WC predicts that orthorhombic ordered HgS$_{0.75}$Te$_{0.25}$ (space group Amm2) has a calculated band-gap energy of 0.00 eV.

GGA-PBEsol gives Ga5P3Se3 (space group Pmm2) a B$_{0}$ of 56 GPa.

GGA-PBEsol gives cubic Cs$_{2}$NaInCl$_{6}$ (cesium sodium indium chloride) (space group Fm$\bar{3}$m) a lowest optical phonon frequency at Γ (imaginary shown as negative) of 24.03 cm⁻¹.

r²SCAN gives rhombohedral MgCdZn$_{5}$Se$_{7}$ (space group R3m) a ΔE$_{f}$ of -0.91 eV atom⁻¹.

DFT-LDA predicts that rhombohedral Al$_{3}$B$_{2}$N$_{4}$Sb (space group R3m) has a D(E) averaged from about 0.2 eV below to about 0.2 eV above E$_{F}$ of 0.085 states/eV per atom.

r2SCAN0 gives rhombohedral Cd$_{2}$Hg$_{2}$ZnSe$_{5}$ (space group R3m) a cell volume per atom of 27.5 A^3/atom.

HSE predicts that WVSiGe3 (space group Cm) (remark: doubtful: it includes the strain energy of another functional's geometry) has a ΔE$_{f}$ of -0.13 eV atom⁻¹.

mTASK gives trigonal GeSn$_{3}$S$_{7}$Se (space group P3m1) (at the lattice parameters of HfSn$_{3}$S$_{7}$Se) a calculated direct gap E$_{g}$,dir of 1.515 eV.

revTPSS gives trigonal MgSc$_{2}$C$_{2}$ (space group P$\bar{3}$m1) a D(E) averaged from about 0.2 eV below to about 0.2 eV above E$_{F}$ of 0.056 states/eV per atom.

HSE predicts that tetragonal TaPd (space group P4/nmm) has a ΔE$_{f}$ of -0.50 eV atom⁻¹.

LDA+U gives Mg2SnGeO6 (space group C2/m) a CBM effective mass of 0.27 mₑ.

WC gives hexagonal RbAlSi (space group P$\bar{6}$m2) a Debye temperature from elastic constants of 311.7 K.

GGA-PBEsol gives Pt6SnPb5 (space group R32) a B$_{0}$ of 118 GPa.

GGA-PBEsol gives SrMg2TeO6 (space group R-3) (remark: without LO-TO splitting) a top zone-centre optical mode of 720 cm⁻¹.

r2SCAN+D3(BJ) gives monoclinic PbMnBr$_{2}$I$_{2}$ (space group C2/m) (remark: without LO-TO splitting) a top zone-centre optical mode of 162 cm⁻¹.

SevenNet-l3i5 (machine-learned potential) predicts that Ti$_{3}$AlN$_{2}$ MAX phase (remark: without LO-TO splitting) has a top zone-centre optical mode of 571 cm⁻¹.

GGA-PBEsol predicts that Ag2AlAsS4 (space group P1) (+1.6% biaxial strain in the (001) plane) has a lowest optical phonon frequency at Γ (imaginary shown as negative) of 36.70 cm⁻¹.

PET-OMAD-S (machine-learned potential) gives tetragonal Cs$_{2}$CaCdP$_{2}$ (space group P$\bar{4}$m2) a Hill-averaged shear modulus G$_{H}$ of 14.79 GPa, a modulus of elasticity (Hill average) of 36.77 GPa, a C$_{11}$ of 51.27 GPa, a C$_{12}$ of 15.55 GPa, a C$_{13}$ of 14.50 GPa and a C$_{33}$ of 30.30 GPa.

HISS predicts that monoclinic NaLi$_{3}$Be$_{2}$Te$_{3}$S (space group Cm) (remark: doubtful: the cell and its end members may not have kept one structure) has a mixing energy relative to NaLi$_{3}$Be$_{2}$S$_{4}$ and NaLi$_{3}$Be$_{2}$Te$_{4}$ in the Cm structure of 11.46 meV atom⁻¹.

r²SCAN gives SrGaB2S6 (space group R-3) a cell volume per atom of 21.5 A^3/atom.

GGA-PBEsol gives orthorhombic BaPdAgSnGe (space group Imm2) a theoretical density of 7.786 g/cm³, an avg. NN distance r$_{NN}$ of 2.788 Å, a length of lattice vector a of 4.658 Å, a b-axis lattice constant of 4.664 Å, a length of lattice vector c of 10.66 Å and an average Pd-site bond length (4 nearest neighbors) of 2.658 Å.

SCAN predicts that cubic AgBa$_{2}$ReO$_{6}$ (space group Fm$\bar{3}$m) has a calculated direct gap E$_{g}$,dir of 1.117 eV.

HSE gives 3R-silver indium oxide ((11$\bar{2}$0)-plane biaxial strain: +1.6%) a calculated band-gap energy of 1.52 eV. Experimentally, unstrained AgInO2 (R-3m) has an optical gap of 1.9 eV (optical onset).

r²SCAN predicts that AgHg2AlO4 (space group I-42m) has a cell volume per atom of 15.0 A^3/atom.